Simulation summary

AgIn3As2S2 [No. 115], at a pressure of 1.5 GPa; HSE06; volume 26.0 Å^3/atom
Ba-Ca-Zn-Mg compound BaCaZnMg [No. 216]; PBEsol; elastic-constant Debye temperature TD 197.0 K
TaS2 [R-3m]; r²SCAN+D3(BJ) (remark: without LO-TO splitting); ω_max(Γ) 383 cm^-1; vs experimental value: TaS2 (2H, P63/mmc): highest zone-centre phonon 400 cm⁻¹ (Raman spectroscopy)
LiSrSb (lithium strontium antimonide) [No. 129]; HISS+SOC (remark: doubtful); me* 0.50 m0
AlN (aluminum nitride) [No. 225], -1.6% axial strain in the [111] direction; HSE06+BSE; index of refraction n at a wavelength of 589 nm accounting for electron-hole attraction 2.347; vs experimental value: unstrained AlN (P63mc): refractive index 2.15 (infrared)
Y2PtP [Amm2], on the lattice of Ca2PtP; r2SCAN; room-temperature resistivity 60.6 μΩ·cm
NaSbTe2 [No. 160]; HSE03; computed energy band gap 0.76 eV; vs experimental value: NaSbTe2 (alloy, Fm-3m): band gap 0.47 eV
KVBr4Cl2 [No. 119]; LDA; harmonic average of the effective mass of holes over crystal directions 1.247 m0; max. Γ phonon freq. (computed cell) 390.0 cm^-1
Ag-Y-Sn compound AgYSn2 [No. 123]; LDA; ΔEf -0.53 eV/atom
Ir-Pd-Cu-Al compound IrPdCuAl [No. 216]; LDA; volume 13.0 Å^3/atom
SnSi7C2Ge6 [Imm2]; MACE-MPA-0 (machine-learned potential); volume 19.3 Å^3/atom
C2N2 [Pbca], at 3 GPa; HSE06+D3; lowest q = 0 optical phonon frequency ν_opt (minus sign if imaginary) 65.48 cm^-1
Al3PAs2 [No. 119], under biaxial strain of +2% in the (001) plane, other dimensions fixed; SG4; energy relative to the unstrained structure 9.048 meV per atom; mean in-plane stress σ∥ (positive = tensile) 3.237 GPa
Ba2SrAl2As4 (barium strontium aluminum arsenide) [No. 12], fixed Ba2CaAl2As4 cell; r2SCAN; computed Eg (direct) 0.545 eV
CsBe4P3 (cesium beryllium phosphide) [No. 123]; PBEsol; computed energy band gap 0.69 eV
Mg2ZnCd3Se4Te2 [No. 1]; r2SCAN; bulk modulus 48 GPa
HfSn3O8 (hafnium tin oxide) [No. 10]; GAM; ΔEf -1.92 eV/atom
Hf-Ir-Co-Al compound HfIrCoAl [No. 216]; HSE06; volume 15.0 Å^3/atom
Ti2Pt2GeSi [R3m]; HSE06; computed Eg (direct) 2.028 eV
Ta-Co-Rh compound Ta3Co2Rh3 [No. 65]; LDA; mean density of states in a window of roughly ±0.4 eV centred on EF 0.864 states/eV per atom
Sr2AlNbO6 [I4/m], +2.4% uniaxial strain along [110]; r2SCAN (remark: doubtful; without LO-TO splitting); ω_max(Γ) 842 cm^-1
Sr-Ir-Cu-Zn compound SrIrCuZn [No. 160]; PET-MAD-S 1.6 (machine-learned potential); ΔEf -0.27 eV/atom
RaTe [Fm-3m]; PBEsol; volume 45.6 Å^3/atom
Mg-Nb-Ni compound MgNb2Ni3 [No. 123], under biaxial strain of +1.6% in the (001) plane, other dimensions fixed; r2SCAN; mean density of states in a window of roughly ±0.2 eV centred on EF 0.745 states/eV per atom; energy relative to the unstrained structure 7.674 meV per atom; mean in-plane stress σ∥ (positive = tensile) 5.141 GPa
Pd-Pt compound Pd5Pt [No. 65]; SevenNet-0 (machine-learned potential); bulk modulus 168 GPa
Sr3Si5 (strontium silicide) [No. 189]; HSE06; computed energy band gap 0.00 eV
LaAuAsH [No. 156]; PBEsol; volume 18.1 Å^3/atom
α-Ti [P63/mmc], +2.4% biaxial strain in the (10-10) plane; vdW-DF (remark: without LO-TO splitting); ω_max(Γ) 147 cm^-1
Ba-Li compound Ba2Li [No. 140], fixed Ba2Zn cell; r2SCAN; c-axis resistivity–mean free path product 14.88 10⁻¹⁶ Ω m²
Mg2Zn2S3Te [No. 65]; HSE06 (remark: without LO-TO splitting); ω_max(Γ) 293 cm^-1
CuSnTe2 (copper tin telluride) [No. 166]; MACE-MPA-0 (machine-learned potential); lowest q = 0 optical phonon frequency ν_opt (minus sign if imaginary) 48.52 cm^-1
Li-Sr-Bi compound LiSrBi [No. 129]; PET-OMat-S (machine-learned potential); lowest q = 0 optical phonon frequency ν_opt (minus sign if imaginary) 55.01 cm^-1; average κL at room temperature 2.811 W m⁻¹ K⁻¹; lattice thermal conductivity perpendicular to the c axis at room temperature 3.158 W m⁻¹ K⁻¹; c-axis component of the lattice thermal conductivity tensor at room temperature 2.117 W m⁻¹ K⁻¹; Tr(κL)/3 at room temperature with zero isotopic mass variance 2.850 W m⁻¹ K⁻¹